r2SCAN+rVV10 run on CuIn2AsTe2 (I-4m2) (remark: without LO-TO splitting) finished: top zone-centre optical mode = 211 cm^-1
r2SCAN run on MgCo2S4 (Fd-3m) (remark: without LO-TO splitting) finished: top zone-centre optical mode = 418 cm^-1
r2SCAN run on NbNiB2 (Pnma) (remark: without LO-TO splitting) finished: top zone-centre optical mode = 738 cm^-1
PBEsol+U run on double perovskite Mn2FeReO6 (remark: without LO-TO splitting) finished: top zone-centre optical mode = 725 cm^-1
r2SCAN run on Ba2Cu(OH)6 (P21/c) (remark: without LO-TO splitting) finished: top zone-centre optical mode = 3710 cm^-1
r2SCAN run on ordered Ba0.75Sr0.25SnO3 (Pmmm) (remark: without LO-TO splitting) finished: top zone-centre optical mode = 764 cm^-1
r2SCAN run on Mg3PN (R-3c) (remark: has imaginary modes; without LO-TO splitting) finished: top zone-centre optical mode = 562 cm^-1
r2SCAN run on perovskite PrScO3 (remark: without LO-TO splitting) finished: top zone-centre optical mode = 670 cm^-1
r2SCAN run on K2Pt(NO2)3Cl3 (P21/m) (remark: without LO-TO splitting) finished: top zone-centre optical mode = 1571 cm^-1
r2SCAN run on KCuGaF6 (P21/c) (remark: without LO-TO splitting) finished: top zone-centre optical mode = 601 cm^-1
r2SCAN run on Hf8C5N3 (R-3m) (remark: without LO-TO splitting) finished: top zone-centre optical mode = 692 cm^-1
r2SCAN+rVV10 run on AgAlP2Se6 (C2) (remark: without LO-TO splitting) finished: top zone-centre optical mode = 481 cm^-1
r2SCAN+rVV10 run on Cr2TiTe4 (C2/m) (remark: without LO-TO splitting) finished: top zone-centre optical mode = 242 cm^-1
r2SCAN+rVV10 run on EuAl2Se4 (Cccm) (remark: without LO-TO splitting) finished: top zone-centre optical mode = 436 cm^-1
r2SCAN+U run on Cu2NiO2 (C2/c) (remark: without LO-TO splitting) finished: top zone-centre optical mode = 635 cm^-1
r2SCAN run on SmCdGa (P-62m) (remark: without LO-TO splitting) finished: top zone-centre optical mode = 170 cm^-1
r2SCAN+U run on BiCrWO6 (P42nm) (remark: without LO-TO splitting) finished: top zone-centre optical mode = 820 cm^-1
r2SCAN+rVV10 run on K2BiInBr6 (R3) (remark: without LO-TO splitting) finished: top zone-centre optical mode = 152 cm^-1
r2SCAN run on LaAgCu2F8 (I-4) (remark: has imaginary modes; without LO-TO splitting) finished: top zone-centre optical mode = 515 cm^-1
r2SCAN run on double perovskite Sr2MgOsO6 (remark: without LO-TO splitting) finished: top zone-centre optical mode = 818 cm^-1
r2SCAN run on Ge (P43212) (remark: without LO-TO splitting) finished: top zone-centre optical mode = 285 cm^-1; vs experimental value: Ge (diamond cubic, Fd-3m): highest zone-centre phonon = 300.5 cm⁻¹ (300 K, micro-Raman spectroscopy)
r2SCAN run on Al2(Se2O5)(SeO3)2 (Pc) (remark: without LO-TO splitting) finished: top zone-centre optical mode = 913 cm^-1
r2SCAN run on Hf3Ni4Sb4 (I-42m) (remark: without LO-TO splitting) finished: top zone-centre optical mode = 237 cm^-1
r2SCAN run on Mg2ScSbO6 (R3) (remark: without LO-TO splitting) finished: top zone-centre optical mode = 721 cm^-1
r2SCAN run on Hf3Ni4Sb2As2 (I-42m) (remark: without LO-TO splitting) finished: top zone-centre optical mode = 260 cm^-1
r2SCAN run on CaCO3-IIIb (remark: without LO-TO splitting) finished: top zone-centre optical mode = 1537 cm^-1; vs experimental value: CaCO3 (Pnma): highest zone-centre phonon = 1575 cm⁻¹ (298 K, Raman spectroscopy)
r2SCAN run on BaB2S4 (Cc) (remark: without LO-TO splitting) finished: top zone-centre optical mode = 907 cm^-1
r2SCAN run on 3C-SiC (remark: without LO-TO splitting) finished: top zone-centre optical mode = 799 cm^-1; vs experimental value: highest zone-centre phonon = 797.5 cm⁻¹ (3C (zinc blende), 292 K, FTIR reflectance)
r2SCAN+U run on Sr3CrSbO7 (I4mm) (remark: without LO-TO splitting) finished: top zone-centre optical mode = 746 cm^-1
r2SCAN+rVV10 run on Sb6O5F8 (P1) (remark: without LO-TO splitting) finished: top zone-centre optical mode = 792 cm^-1
r2SCAN run on CsBaVO4 (Pnma) (remark: has imaginary modes; without LO-TO splitting) finished: top zone-centre optical mode = 864 cm^-1
r2SCAN+U run on Ba2CoInO5 (P21) (remark: without LO-TO splitting) finished: top zone-centre optical mode = 708 cm^-1